Crystal & Space group & Case & Functional & Remark & Result & expt. \\
\hline
PtFe & - & thin (110)-oriented layer, roughly 8 Å in thickness, outermost Fe sites occupied by Ru & PBEsol & - & work function 5.31 eV & - \\
RhCoPt₂ (010) & C2/m, monoclinic & 4.0 Å thick film & PBEsol & - & work function 5.04 eV & - \\
TiNbAlC (112̄0) & P3̄m1, trigonal & 4.6 Å thick film & PBEsol & - & nearest-neighbor distance averaged over all atoms 2.228 Å; z_max − z_min of the slab's atomic positions 2.996 Å; separation of the closest pair of atoms 2.013 Å & - \\
HfSSe & P3m1, trigonal & 2D sheet, number of layers: 1 & LDA & - & energy of cleavage 0.31 J/m2 & - \\
CdZnS₂ (112̄0) & P3m1, trigonal & 7.9 Å thick film & PBEsol & - & surface energy 0.36 J/m2 & - \\
wurtzite CdS (101̄0) & P6₃mc, hexagonal & 7.2 Å thick film & PBE0@PBE & - & ionization potential (IP) 6.93 eV & CdS (P63mc): ionisation energy 7.26 eV (photoemission) \\
ScIn2AlO6 & Cm & - & PBEsol & - & calculated widest DOS gap near the Fermi level E_F 2.035 eV; calculated ε(lowest unoccupied) − ε(highest occupied) 2.035 eV & - \\
Mo (110) & - & 15.4 Å thick film & optB88-vdW & - & work function 4.80 eV & work function 4.95 eV ((110) face) \\
face-centered cubic Ru & - & neutral native Ru interstitial, 27-atom cell, chemical potentials of the pure elements & MACE-MPA-0 (machine-learned potential) & - & defect formation energy 6.78 eV & - \\
WMoTe₄ & Pmmn, orthorhombic & 2D sheet, N = 2 layers & LDA & - & ionization potential (IP) 5.01 eV & - \\
ZnSiO₃ & C2/m, monoclinic & neutral interstitial H, 30-atom cell, chemical potentials of the pure elements & PBEsol & doubtful: it includes the strain energy of another functional's geometry & defect formation energy 1.66 eV & - \\
Nb₂CAs MAX phase & P6₃/mmc, hexagonal & neutral As-on-C antisite defect, 32-atom supercell & r2SCAN+rVV10 & - & average DOS within approximately ±0.4 eV of the Fermi level 0.344 states/eV per atom & - \\